We ran DFT-LDA on NbW2 in I4/mmm and found that its calculated energy band gap is 0.0 eV.
We ran GW (G₀W₀@LDA) on LiF in Fm-3m (+1% biaxial strain in the (111) plane) and found that its calculated energy band gap is 13.9 eV. As measured, unstrained LiF (Fm-3m) has an optical gap of 12.61 eV (at an unstated temperature).
When ordered In0.5Al0.5N in P3m1 (-3.6% biaxial strain in the (10-10) plane, other dimensions held) is calculated with GW (G₀W₀@PBEsol), the calculated energy band gap is 2.2 eV. Experiment gives In0.5Al0.5N (alloy, wurtzite, P63mc) an optical gap of 2.56 eV (film, sputtered on sapphire, degenerate n-type 10^20-10^21 cm-3, Burstein-Moss shifted).
When cubic CsK2Sb (at 6 GPa) is calculated with HSE06 hybrid DFT, the calculated energy band gap is 1.9 eV. As measured, CsK2Sb (Fm-3m) at ambient pressure has a band gap of 1.0 eV.
We ran B3PW91 on zinc-blende CdTe in F-43m (+1% biaxial strain in the (001) plane) and found that its calculated energy band gap is 1.8 eV. Measurements on unstrained CdTe (sphalerite, F-43m) find a band gap of 1.5 eV (at Γ).
We ran DFT (PBEsol) on Al1 Ge1 K1 in P4/nmm and found that its calculated energy band gap is 0.0 eV.
When C1 Mo1 Ti1 in R3m (on the lattice of TiTaC) is calculated with r²SCAN+SOC, the calculated energy band gap is 0.0 eV.
When B1 Ga1 N1 P1 in P3m1 (+1.5% biaxial strain in the (0001) plane) is calculated with DFT (PBE), the calculated energy band gap is 0.5 eV.
We ran GW (G₀W₀@PBE) on rock-salt CaSe in Fm-3m (at 6 GPa) and found that its calculated energy band gap is 3.2 eV. Measurements on CaSe (NaCl type, Fm-3m) at ambient pressure find a band gap of 3.85 eV (single crystal, 2 K, indirect, X conduction band to Gamma valence band).
When ordered Sr0.5Ca0.5O in P4/mmm is calculated with DFT-LDA, the calculated energy band gap is 3.1 eV.
When B1 BaS is calculated with DFT (PBEsol), the calculated energy band gap is 2.0 eV. In the lab, it shows a band gap of 3.81 eV (NaCl structure, 2 K, indirect, X-Gamma).
We ran TPSS on SrPd2As2 in I4/mmm and found that its calculated energy band gap is 0.0 eV. When it is measured, the band gap is 0 eV (a metal, no gap).
We ran GW (G₀W₀@PBE) on CaC2-type BaO2 (+2.4% biaxial strain in the (001) plane) and found that its calculated energy band gap is 3.8 eV.
When cubic BN (+2.4% uniaxial strain along [110], other dimensions held) is calculated with GW (G₀W₀@PBE), the calculated energy band gap is 5.8 eV. When unstrained BN (cubic, F-43m) is measured, the band gap is 6.1 eV (single crystal, indirect, absorption onset, reflectance and transmittance).
We ran HSE06@PBE on tetragonal LiBO2 and found that its calculated energy band gap is 9.2 eV. As measured, LiBO2 (P21/c) has an optical gap of 7.56 eV (vacuum-UV transmission cutoff).
We ran HSE06@PBE on Al2 As3 B1 in P3m1 and found that its calculated energy band gap is 1.1 eV.